DFT results

| Formula | Symmetry | observed | Method | Remark | ΔE_f [eV/atom] |
|---|---|---|---|---|---|
| Hf3Zr2S6Te4 | Cm | - | HSE06+D3(BJ) | doubtful: it includes the strain energy of another functional's geometry | -1.47 |
| CaIr2B2 | Fddd, orthorhombic | - | r2SCAN+SOC | - | -0.76 |
| In2MnMoO6 | R3, rhombohedral | - | rSCAN | doubtful: it includes the strain energy of another functional's geometry | -1.88 |
| Fe5CoPt4 | Pmmm | - | optB88-vdW | doubtful: it includes the strain energy of another functional's geometry | -0.14 |
| CaSn2S5 | Pmmn, orthorhombic | - | r2SCAN+D3(BJ) | - | -0.97 |
| ordered Ba1.5Sr0.5NiH4 | Amm2, orthorhombic | - | PBEsol | - | -0.37 |
| SrBiCuS3 | Cmcm, orthorhombic | - | PET-OMat-S (machine-learned potential) | - | -0.90 |
| silver indium telluride | Pna21, orthorhombic | AgInTe2 (I-42d): formation enthalpy -115.1 kJ/mol (powder, 298 K, solid-state EMF at 420-489 K) | HSE06 | - | -0.41 |
| Sc6BiSe3 | P21/m, monoclinic | - | BEEF-vdW | doubtful: it includes the strain energy of another functional's geometry | -0.99 |
| Pd3AsSe | C2/m, monoclinic | - | OFR2 | doubtful: it includes the strain energy of another functional's geometry | -0.26 |
| Mg9Si5 | P63/m, hexagonal | - | PBEsol | - | -0.13 |
| MgZn2S3 | Imm2 | - | WC | doubtful: it includes the strain energy of another functional's geometry | -1.02 |